First-principles data

a (100)-oriented tetragonal AgHg₂AlS₄ surface in I4̄2m, No. 121 (8.6 Å film) was studied in HISS, where its calculated band gap equals 2.93 eV.

Within vdW-DF-cx, a (100)-oriented tetragonal Ca₆GaAl surface in I4/mmm, No. 139 (13.1 Å film) is found to have a calculated band gap of 0.00 eV.

Within hybrid DFT (HSE06), TiTa in Cmmm is found to have a calculated band gap of 0.00 eV.

CaAg2Sn2 in Fmmm was studied in DFT (r2SCAN), where its calculated band gap equals 0.00 eV.

Ti9Zn3C2N in P-3m1 was studied in DFT (LDA), where its calculated band gap equals 0.00 eV.

The (111) surface of Tl2ReCl6 in Fm-3m (16.9 Å film) was studied in hybrid DFT (HSE06) (remark: not the ground state), where its calculated band gap equals 2.68 eV.

hexagonal Sc₆CuTeSe in P6̄, No. 174 was studied in hybrid DFT (HSE06), where its calculated band gap equals 0.00 eV.

orthorhombic Bi₃InTe₆ in Cmc2₁, No. 36 was studied in revTPSS, where its calculated band gap equals 0.32 eV.

The (010) surface of InBNP in Cm (6.0 Å film) was studied in hybrid DFT (HSE06), where its calculated band gap equals 1.64 eV.

Within hybrid DFT (HSE06), trigonal Pt₃CuAl₆ in P3m1, No. 156 is found to have a calculated band gap of 0.00 eV.

Within hybrid DFT (HSE06), a two-dimensional structure of Mo₄Te₅Se₂S is found to have a calculated band gap of 1.69 eV.

Within hybrid DFT (HSE06), AgCu2AsSe2S2 in Fmm2 is found to have a calculated band gap of 0.89 eV.

Within hybrid DFT (HSE06), the (110) surface of Ag3Cu2 in I4/mmm (4.0 Å film) is found to have a calculated band gap of 0.00 eV.

Within hybrid DFT (HSE06), a film with its surfaces parallel to the (100) planes of KLiS (about 13 Å thick) is found to have a calculated band gap of 3.37 eV.

Nb2WSi6 in C222 was studied in HSEsol, where its calculated band gap equals 0.00 eV.

a (112̄0)-oriented hexagonal RuO₃ surface in P6₃22, No. 182 (4.7 Å film) was studied in hybrid DFT (HSE06) (remark: doubtful), where its calculated band gap equals 0.29 eV.

Within hybrid DFT (HSE06), Y2ZnIn in P4/mmm is found to have a calculated band gap of 0.00 eV.

Within hybrid DFT (HSE06), tetragonal MgLaAgSi₂ in I4̄m2, No. 119 is found to have a calculated band gap of 0.00 eV.

Within vdW-DF2, a (001)-oriented monoclinic Pt₃AgCu₈ surface in C2/m, No. 12 (6.4 Å film) is found to have a calculated band gap of 0.00 eV.

BaInAs in Pnma was studied in hybrid DFT (HSE06), where its calculated band gap equals 0.00 eV.

A sheet of MgSn2O3 in Pmm2 (2 layers) was studied in r2SCAN+D3(BJ), where its calculated band gap equals 1.55 eV.

Within HSEsol+SOC, a (010)-oriented monoclinic PbSn₅Se₆ surface in C2/m, No. 12 (6.3 Å film) is found to have a calculated band gap of 0.00 eV.

HgNO3I in Pnma was studied in OFR2, where its calculated band gap equals 2.11 eV.

a (110)-oriented cubic Fr₃IrF₆ surface in Fm3̄m, No. 225 (6.8 Å film) was studied in hybrid DFT (HSE06) (remark: doubtful: the cells may differ in a second way, such as a distortion that only some of them made, so their differences needn't come from the stated change), where its calculated band gap equals 2.85 eV.

a (100)-oriented tetragonal BaMg₂AgZn surface in I4mm, No. 107 (6.8 Å film) was studied in HISS, where its calculated band gap equals 0.00 eV.

a (110)-oriented tetragonal MgPd₅Ag₄ surface in P4/mmm, No. 123 (4.5 Å film) was studied in hybrid DFT (HSE06), where its calculated band gap equals 0.00 eV.

Within revM06, orthorhombic Ag₂ZnSnS₄ in Pmc2₁, No. 26 is found to have a calculated band gap of 2.76 eV.

a (110)-oriented orthorhombic Ti₃Sn surface (5.0 Å film) was studied in HSEsol, where its calculated band gap equals 0.00 eV.

The (101) surface of LaRu2P2 in I4/mmm (11.3 Å film) was studied in DFT (LDA), where its calculated band gap equals 0.00 eV. Experimentally, bulk LaRu2P2 (I4/mmm) has a band gap of 0 eV (a metal, no gap).

Within DFT (LDA), orthorhombic YCuMnTe₃ in Cmcm, No. 63 is found to have a calculated band gap of 0.00 eV.

Within hybrid DFT (HSE06), a (110)-oriented tetragonal B₂CS surface in I4̄2d, No. 122 (8.8 Å film) is found to have a calculated band gap of 1.57 eV.

a (110)-oriented orthorhombic MoNiP surface in Pnma, No. 62 (9.2 Å film) was studied in DFT (PBEsol), where its calculated band gap equals 0.00 eV. In experiments on bulk MoNiP (Fe2P type, P-62m), the band gap is 0 eV (a metal, no gap).